compound	symmetry	case	method	remark	result	experimental value
PtMoSi	P-62m	at 3 GPa	PET-MAD-S 1.6 (machine-learned potential)	-	atomic volume 14.4 A^3/atom	-
hcp Sc	P63/mmc	at 3 GPa	PET-OMat-S (machine-learned potential)	-	atomic volume 23.4 A^3/atom	Sc (P63/mmc) at ambient pressure: volume 24.97 Å³/atom (diffraction)
sulvanite Cu3NbS4	P-43m	-	PBE	-	atomic volume 21.3 A^3/atom	volume 20.80 Å³/atom (294 K, diffraction)
La2NiIn5Ga5	I-4m2	+1.6% biaxial strain in the (001) plane	r2SCAN	-	density of electronic states g(E) within roughly 0.4 eV on either side of the Fermi level 0.325 states/eV per atom	-
Cu6GaBi	P-6m2	-0.5% biaxial strain in the (0001) plane	PBE	doubtful	ΔE vs. the undeformed cell 0.402 meV/atom	-
CsK2	P63/mmc	-	LDA	-	atomic volume 73.8 A^3/atom	-
CsCl-type LiAg	Pm-3m	-	r2SCAN	-	K0 46 GPa	-
cubic Y2O3	Ia-3	+2.4% biaxial strain in the (001) plane	PBE	-	computed band gap 4.02 eV	unstrained Y2O3 (Ia-3): band gap 5.6 eV (approximate value)
PtGe	F-43m	-	r2SCAN	-	atomic volume 21.5 A^3/atom	PtGe (Pnma): volume 16.14 Å³/atom (diffraction)
LaCo3Si2	P6/mmm	-	PBEsol	-	density 7.364 g/cm^3; average nearest-neighbor distance ⟨dNN⟩ 2.434 Å; lattice parameter a 5.279 Å; cell length c 3.475 Å; average of the 8 shortest interatomic distances from the Co site 2.475 Å	-
Ge2BiSbTe5	R3m	+4.5% shear strain between [11-20] and [0001]	rev-vdW-DF2	-	computed minimum direct energy gap 0.283 eV	-
CaAl2Si2	P4mm	-	PET-OMat-S (machine-learned potential)	-	lowest Γ-point phonon frequency excluding acoustic modes (imaginary reported as negative) 94.29 cm-1	-
KNbO3	Amm2	started as Amm2	r2SCAN	doubtful: it includes the strain energy of another functional's geometry	total energy with respect to the Pm-3m structure -14.51 meV/atom	-
FeCo2Ni4Cu	Pmm2	-	r2SCAN	-	net magnetization 1.13 μB per atom	-
BN	-	2D form	MS2	-	valence band maximum below the vacuum level 5.89 eV	-
PbHg6Se7	R3m	-	MACE-MPA-0 (machine-learned potential)	-	E_f -0.24 eV/atom	-